First-principles data

[PBE] Li3PS4 (No. 121), under biaxial strain of +1.5% in the (110) plane: computed lowest direct band-gap energy E_dir = 2.745 eV
[LDA] GeO8Ti3 (No. 149): computed lowest direct band-gap energy E_dir = 3.473 eV
[GFN1-xTB (tight binding)] C8Si7Sn (No. 156), ε = +3% along [11-20], all other strain components zero: computed lowest direct band-gap energy E_dir = 2.455 eV
[GW (G₀W₀@PBE)] InAlO3 (indium aluminum oxide) (No. 8): computed lowest direct band-gap energy E_dir = 3.738 eV
[HSE06@PBE] Ga6InAlN8 (P-42m), -1% biaxial strain in the (001) plane: computed lowest direct band-gap energy E_dir = 2.803 eV
[HSE06@PBE] Ba2SrZr2SnO9 (P3m1), at 16 GPa: computed lowest direct band-gap energy E_dir = 6.304 eV
[PBEsol] Ca2ZnN2 (calcium zinc nitride) (No. 139), under biaxial strain of +2.4% in the (001) plane: computed lowest direct band-gap energy E_dir = 1.084 eV [observed: unstrained Ca2ZnN2 (crystalline Ca2ZnN2, I4/mmm): smallest direct gap 1.9 eV (powder)]
[LDA] 21R-CSi (No. 160), under biaxial strain of +1.2% in the (0001) plane: computed lowest direct band-gap energy E_dir = 2.951 eV [observed: unstrained CSi (3C, F-43m): smallest direct gap 5.8 eV (X5v-X1c critical point transition, assigned with band calculation, reflectivity)]